How well do first-principles methods describe Li2Ag4P6O18·2H2O (P-1)?

Volume
- expt.: 11.97 Å³/atom (diffraction)
- calculated, r2SCAN: 11.99 Å³/atom